optB88-vdW gives GaInSe2 in R3m, rhombohedral a lowest optical phonon at the zone centre (negative if imaginary) of 43.58 cm⁻¹.

AM05 predicts that Cu6Ca2P5 in I4/mmm, tetragonal (+2% biaxial strain in the (001) plane, other dimensions held) has a density of states within about 0.4 eV of the Fermi level of 0.212 states/eV per atom.

SevenNet-0 (machine-learned potential) predicts that Zr2GeO6 in P-3m1, trigonal has a shear modulus (Hill average) of 77.41 GPa, a Young's modulus (Hill average) of 206.0 GPa, an elastic constant C11 of 300.5 GPa, an elastic constant C12 of 145.8 GPa, an elastic constant C13 of 163.3 GPa and an elastic constant C33 of 280.1 GPa.

DFT (PBEsol) gives HfPbK2O4 in P-3m1, trigonal an energy of formation of -1.57 eV/atom.

Measurements on unstrained Sb2S3 (Pnma) find a volume of 24.16 Å³/atom (diffraction). PBE+D3(BJ) gives Sb2S3 in Pnma (+0.75% uniaxial strain along [010]) a volume of 23.5 Å³/atom.

PET-MAD-S 1.6 (machine-learned potential) predicts that B4N3P in Pmm2, orthorhombic has a volume of 7.2 Å³/atom.

DFT (PBE) predicts that PbRuSr2O6 in I4/m, tetragonal (on the lattice of Sr2RuSnO6) has a mean distance to the nearest neighbour of 2.089 Å and a mean distance from the Pb site to its 6 nearest neighbours of 2.183 Å.

DFT (PBEsol) gives In3P2Sb in C2221, orthorhombic an energy relative to the I-4m2 order of -10.66 meV/atom.

r2SCAN meta-GGA predicts that Hf3Ni2Si3 in Cmcm has a longest distance from Ni to its first shell of neighbours of 2.387 Å.

DFT (PBE) gives Pb2SnTiO6 in P4/mmm an energy of formation of -1.79 eV/atom.

DFT (PBEsol) predicts that SnHfPb2O6 in Amm2, orthorhombic has a density of 9.673 g/cm³, a mean distance to the nearest neighbour of 2.134 Å, a lattice constant a of 4.110 Å, a lattice constant b of 8.178 Å, a lattice constant c of 8.249 Å and a mean distance from the Hf site to its 6 nearest neighbours of 2.063 Å.

DFT (PBEsol) predicts that MnLi2F4 in Cmmm, orthorhombic (-2% biaxial strain in the (001) plane) has a largest spin moment on one atom of 4.547 μB, an energy relative to the unstrained cell of 3.202 meV/atom and a mean in-plane stress, positive in tension of -1.835 GPa.